crystal & symmetry & case & method & remark & result & expt. \\
\hline
α-Al & - & - & SevenNet-l3i5 (machine-learned potential) & - & volume 16.5 Å³ per atom & volume = 16.41 Å³/atom (diffraction) \\
purple plague (AuAl2) & Fm-3m & -0.5% uniaxial strain along [111] & optB88-vdW & - & lowest optical phonon at the zone centre (negative if imaginary) 208.6 cm⁻¹ & - \\
tetragonal Mn$_{2}$Sb & No. 129 & spins alternating (100) planes & GGA-PBEsol & - & density of states within about 0.2 eV of the Fermi level 1.017 states/eV per atom; largest spin moment on one atom 2.104 μB; energy relative to the ferromagnetic start -74.96 meV per Mn atom & Mn2Sb (Cu2Sb type, P4/nmm): ordered moment = 3.87 μB (for Mn, M(II) site) \\
orthorhombic ordered In$_{0.4}$Ga$_{0.4}$Al$_{0.2}$Sb & No. 44 & - & PBE+D3(BJ) & - & lowest optical phonon at the zone centre (negative if imaginary) 36.72 cm⁻¹ & - \\
sphalerite-type CdSe & - & -1% uniaxial strain along [110] & GGA-PBE & - & volume 29.8 Å³ per atom & unstrained CdSe (P63mc): volume = 28.05 Å³/atom (diffraction) \\
fcc Sc & - & - & GGA-PBE & - & elastic constant C44 31.52 GPa; Poisson's ratio (Hill average) 0.308; longitudinal speed of sound in a polycrystal 5.182 km/s; transverse speed of sound in a polycrystal 2.731 km/s; elastic Debye temperature 312.4 K & Sc (P63/mmc): Poisson's ratio = 0.268 (single crystal, Hill average of measured single-crystal constants), longitudinal speed of sound = 5.57 km/s, transverse speed of sound = 3.07 km/s (polycrystal, transducer transit time), Debye temperature = 352 K (low-temperature limit) \\
orthorhombic ordered Mg$_{0.5}$Cd$_{0.5}$SnO$_{3}$ & No. 31 & - & GGA-PBE & - & calculated smallest direct gap 1.544 eV & - \\
YGaN2 & Pmc21 & - & GGA-PBEsol & doubtful & static dielectric constant 14.4 & - \\
orthorhombic ordered Sc$_{0.875}$In$_{0.125}$N & No. 65 & - & PET-OMAD-S (machine-learned potential) & - & shear modulus (Hill average) 142.9 GPa; Young's modulus (Hill average) 345.2 GPa & - \\
monoclinic Sc$_{5}$AlN$_{6}$ & No. 10 & -3% uniaxial strain along [001] & WC & - & calculated band gap 0.00 eV & - \\
monoclinic In$_{2}$Al$_{5}$P$_{2}$Sb$_{5}$ & No. 8 & on the lattice of In2Ga5P2Sb5 & GGA-PBEsol & - & mean distance to the nearest neighbour 2.539 Å; mean distance from the Al site to its 4 nearest neighbours 2.575 Å & - \\
TaNbC & P3m1 & - & WC & - & density of states within about 0.2 eV of the Fermi level 0.299 states/eV per atom; mean Fermi velocity 3.464 10⁵ m/s & - \\
monoclinic ordered Ge$_{0.5}$Sn$_{2.5}$N$_{4}$ & No. 6 & - & GLLB-SC & doubtful & hole mass (harmonic mean over directions) 3.066 m_e & - \\
monoclinic ordered Ga$_{0.75}$Al$_{0.25}$N & No. 6 & - & LDA & - & hole mass (harmonic mean over directions) 0.565 m_e & - \\
rhombohedral AgNa$_{7}$O$_{4}$ & No. 166 & - & GGA-PBEsol & - & mean electron effective mass 0.44 electron masses & - \\
ordered As$_{2}$Se$_{1.5}$S$_{1.5}$ & - & sheet & HSE06@PBE & - & calculated band gap 2.42 eV & - \\